Computed values

Calculations on wurtzite magnesium telluride (P6₃mc) with r²SCAN+rVV10 yield a volume of 33.4 Å3/atom. In experiments on MgTe (P63mc), the volume is 32.42 Å³/atom (diffraction).